Calculated properties

* orthorhombic CoLa$_{2}$S (space group Cmcm): r2SCAN+rVV10 log moment slope with log volume 0.94, hydrostatic bulk modulus 57.9 GPa
* BaMg3Pd (space group Pm-3m): r2SCAN meta-GGA log moment slope with log volume 0.26, hydrostatic bulk modulus 38.8 GPa
* tetragonal Ca$_{5}$Ga$_{2}$Zn (space group I4/mcm): r2SCAN meta-GGA log moment slope with log volume 0.25, hydrostatic bulk modulus 30.1 GPa
* monoclinic CrGaPt (space group Cm): r2SCAN meta-GGA log moment slope with log volume 0.74, hydrostatic bulk modulus 146 GPa
* tetragonal MoPt$_{2}$Zn (space group P4/mmm): r2SCAN meta-GGA log moment slope with log volume 5.98, hydrostatic bulk modulus 228 GPa
* Ti3NbZn (space group C2/m): r2SCAN meta-GGA log moment slope with log volume 3.91, hydrostatic bulk modulus 108 GPa
* orthorhombic La$_{4}$ScY (space group Cmmm): r2SCAN meta-GGA log moment slope with log volume 1.44, hydrostatic bulk modulus 28.3 GPa
* NiPt5As (space group P4/mmm): r2SCAN meta-GGA log moment slope with log volume 1.55, hydrostatic bulk modulus 210 GPa
* trigonal S$_{4}$Se$_{2}$V$_{2}$W (space group P3m1): r2SCAN+rVV10 log moment slope with log volume 0.61, hydrostatic bulk modulus 32.9 GPa
* monoclinic FeGaNi$_{4}$ (space group C2/m): r2SCAN meta-GGA log moment slope with log volume 0.95, hydrostatic bulk modulus 193 GPa
* hexagonal Al$_{2}$FeSc$_{6}$ (space group P$\bar{6}$2m): r2SCAN meta-GGA log moment slope with log volume 1.58, hydrostatic bulk modulus 68.8 GPa
* tetragonal AlCrCu (space group P4/nmm): r2SCAN meta-GGA log moment slope with log volume 3.55, hydrostatic bulk modulus 111 GPa
* tetragonal Fe$_{3}$RuTa$_{4}$ (space group P4/mmm): r2SCAN meta-GGA log moment slope with log volume 2.27, hydrostatic bulk modulus 225 GPa
* orthorhombic BaLaMnSe$_{3}$ (space group Cmcm): r2SCAN+rVV10 log moment slope with log volume 0.21, hydrostatic bulk modulus 43.5 GPa
* tetragonal O$_{2}$W (space group P4$_{2}$/mnm): r2SCAN+U log moment slope with log volume 0.00, hydrostatic bulk modulus 255 GPa
* tetragonal FeNiZn (space group I4mm): r2SCAN meta-GGA log moment slope with log volume 0.76, hydrostatic bulk modulus 155 GPa
* Ni6GaSi (space group P4/mmm): r2SCAN meta-GGA log moment slope with log volume 1.30, hydrostatic bulk modulus 220 GPa
* tetragonal Ag$_{2}$Mg$_{3}$Zr (space group P4/mmm): r2SCAN meta-GGA log moment slope with log volume 1.16, hydrostatic bulk modulus 69.8 GPa
* orthorhombic CoDySn (space group Pnma): r2SCAN meta-GGA (remark: 4f moments left out) log moment slope with log volume 1.13, hydrostatic bulk modulus 76.8 GPa
* hexagonal Al$_{2}$AuPtZr$_{2}$ (space group P$\bar{6}$m2): r2SCAN meta-GGA log moment slope with log volume -0.92, hydrostatic bulk modulus 139 GPa
* hexagonal FeSc$_{3}$Te$_{2}$Zr$_{3}$ (space group P$\bar{6}$2m): r2SCAN meta-GGA log moment slope with log volume 2.87, hydrostatic bulk modulus 80.8 GPa
* monoclinic FeSi (space group C2/m): r2SCAN meta-GGA log moment slope with log volume 2.10, hydrostatic bulk modulus 177 GPa [observed: FeSi (B20 cubic, P213): bulk modulus 168 GPa (300 K, high-pressure powder XRD)]
* Hf4FeRu3 (space group Pmmm): r2SCAN meta-GGA log moment slope with log volume 3.31, hydrostatic bulk modulus 196 GPa
* monoclinic Nb$_{2}$O$_{12}$P$_{3}$ (space group C2/c): r2SCAN meta-GGA log moment slope with log volume 0.41, hydrostatic bulk modulus 69.4 GPa
* orthorhombic B$_{2}$CaCoRu$_{2}$ (space group Cmmm): r2SCAN meta-GGA log moment slope with log volume 1.52, hydrostatic bulk modulus 177 GPa
* tetragonal La$_{2}$MnSb$_{4}$ (space group P$\bar{4}$m2): r2SCAN+rVV10 log moment slope with log volume 0.26, hydrostatic bulk modulus 57.4 GPa
* orthorhombic Al$_{3}$Mn$_{2}$Nb$_{3}$ (space group Immm): r2SCAN meta-GGA log moment slope with log volume 1.34, hydrostatic bulk modulus 120 GPa
* tetragonal MnSiSm (space group P4/nmm): r2SCAN meta-GGA (remark: 4f moments left out) log moment slope with log volume 0.55, hydrostatic bulk modulus 80.6 GPa
* hexagonal Ni$_{5}$Th (space group P6/mmm): r2SCAN meta-GGA log moment slope with log volume 1.62, hydrostatic bulk modulus 173 GPa
* Ti4Ni3Pd (space group R-3m): r2SCAN meta-GGA log moment slope with log volume 1.65, hydrostatic bulk modulus 165 GPa
* double perovskite FeO$_{6}$Sr$_{2}$W: r2SCAN+U log moment slope with log volume -0.05, hydrostatic bulk modulus 140 GPa
* orthorhombic AsCoNi (space group Amm2): r2SCAN meta-GGA log moment slope with log volume 2.79, hydrostatic bulk modulus 151 GPa